DFT results

[PET-MAD-S 1.6+D3(BJ) (machine-learned potential)] BeCd4S5 (space group I-4), +0.75% biaxial strain in the (001) plane: volume = 22.3 Å³/atom
[PBEsol] Pd3In2 (space group P-3m1): volume = 18.5 Å³/atom
[PBEsol] Lu2FeO4 (space group I4/mmm): formation energy = -2.56 eV/atom
[HSE06] MgVN2 (space group P63/mmc): largest spin moment on one atom = 1.062 μB
[r2SCAN] SrTaF7 (space group P21/m): formation energy = -3.82 eV/atom
[PBEsol+SOC] Fe10Ga5Sn (space group Immm): net magnetic moment = 1.24 μB/atom
[HSE06] Ti6NO (space group R-3): calculated band gap = 0.00 eV
[HSE06+D3] C8H12S4 (space group P-1), at 1.5 GPa: calculated smallest direct gap = 2.617 eV
[r2SCAN+D3(BJ)] C4H12Br6O4Ta2 (space group P-1): volume = 14.7 Å³/atom; vs measured: volume = 14.38 Å³/atom (100 K, diffraction)
[BEEF-vdW] MoCo3SiGe3 (space group P1): volume = 13.2 Å³/atom
[HISS] RbKMoCl4Br2 (space group C2): calculated band gap = 2.17 eV
[HSE12] MnFeCo3PtNi2 (space group P2/m), +1.2% biaxial strain in the (001) plane: density of states within about 0.2 eV of the Fermi level = 0.231 states/eV per atom, spin polarisation near the Fermi level = -36.29 %, largest spin moment on one atom = 4.029 μB
[LDA] Sr2Ca2Sb2Se (space group I4/mmm), in the unit cell of Ba2Ca2Sb2Se: mean electron effective mass = 0.09 m_e
[PBEsol] Cu2CdSnSe4 (space group Pmm2): volume = 24.2 Å³/atom; vs measured: Cu2CdSnSe4 (I-42m): volume = 24.26 Å³/atom (diffraction)
[PBEsol] ScSeF (space group P63mc): lowest optical phonon at the zone centre (negative if imaginary) = 66.61 cm⁻¹, mean electronic relative permittivity = 6.990, long-wavelength refractive index (mean over directions) = 2.644
[HSE06] Au2InPd7Sn2 (space group Cm): density of states within about 0.4 eV of the Fermi level = 0.315 states/eV per atom
[r2SCAN] ScAg3As2O8 (space group C2/m), +1.6% equibiaxial strain in (100): mean electron effective mass = 0.39 m_e
[LDA] CuGaSeTe (space group R3m): density of states within about 0.2 eV of the Fermi level = 0.272 states/eV per atom
[rev-vdW-DF2] Sn3SeTe2 (space group P-3m1), on the lattice of Ge3SeTe2 (remark: doubtful: differences from other cells or methods may come from unequal k-meshes, smearings or other settings): shear modulus (Hill average) = 31.26 GPa, Young's modulus (Hill average) = 83.63 GPa, elastic constant C11 = 127.7 GPa, elastic constant C12 = 42.62 GPa, elastic constant C13 = 83.72 GPa, elastic constant C33 = 104.7 GPa
[r2SCAN] TiCrN (space group P4/nmm): volume = 10.3 Å³/atom
[WC] tetragonal PtS, +1.5% equibiaxial strain in (001), other strain components zero (remark: without LO-TO splitting): highest zone-center phonon frequency = 455 cm-1
[HISS] Pd4S (space group P-421c): calculated band gap = 0.00 eV
[PBEsol] KInBr3 (space group R3), in the unit cell of KInCl3: mean electron effective mass = 0.30 m_e
[HSE06+D3(BJ)] C8H18N2Te4 (space group C2/m), at a pressure of 1 GPa: volume = 11.6 Å³/atom